Within r2SCAN meta-GGA, hexagonal FeNi3 (#194) is found to have a largest atomic magnetic moment of 3.17 μB, a magnetisation μ0M of 1.41 T, a modulus of the electron spin polarization P(EF) of 60 % and an energetic preference for ferromagnetism over the lowest-lying alternative ordering of 87 meV per magnetic atom. Experiment gives FeNi3 (Pm-3m) an ordered moment of 2.75 μB (for Fe, neutron diffraction). Experiment gives FeNi3 (fcc) a saturation magnetisation of 1.265 T (300 K).

orthorhombic V3O5F (#31) was studied in r2SCAN+U, where its largest atomic magnetic moment equals 1.38 μB, its magnetisation μ0M equals 0.51 T and its energetic preference for ferromagnetism over the lowest-lying alternative ordering equals 10 meV per magnetic atom.

monoclinic Co2Ni3In (#11) was studied in r2SCAN meta-GGA, where its largest atomic magnetic moment equals 2.05 μB, its magnetisation μ0M equals 0.78 T, its modulus of the electron spin polarization P(EF) equals 60 % and its energetic preference for ferromagnetism over the lowest-lying alternative ordering equals 12 meV per magnetic atom.

Within r2SCAN+rVV10, NiCoMoS4 (P4122) is found to have a largest atomic magnetic moment of 0.52 μB, a magnetisation μ0M of 0.00 T and a modulus of the electron spin polarization P(EF) of 0.00 %.

orthorhombic Zr7B3 (#63) was studied in r2SCAN meta-GGA (remark: the magnetic order is undecided), where its largest atomic magnetic moment equals 0.10 μB, its magnetisation μ0M equals 0.03 T and its modulus of the electron spin polarization P(EF) equals 7 %.

AcMnN2 (C2) was studied in r2SCAN meta-GGA, where its largest atomic magnetic moment equals 3.18 μB, its magnetisation μ0M equals 0.00 T and its energetic preference for ferromagnetism over the lowest-lying alternative ordering equals -203 meV per magnetic atom.

rhombohedral TlOsO3 (#148) was studied in r2SCAN meta-GGA, where its largest atomic magnetic moment equals 1.15 μB, its magnetisation μ0M equals 0.00 T and its energetic preference for ferromagnetism over the lowest-lying alternative ordering equals -291 meV per magnetic atom.

Within r2SCAN meta-GGA, rhombohedral HfMn2C2 (#166) is found to have a largest atomic magnetic moment of 2.30 μB, a magnetisation μ0M of 0.96 T, a modulus of the electron spin polarization P(EF) of 5 % and an energetic preference for ferromagnetism over the lowest-lying alternative ordering of 15 meV per magnetic atom.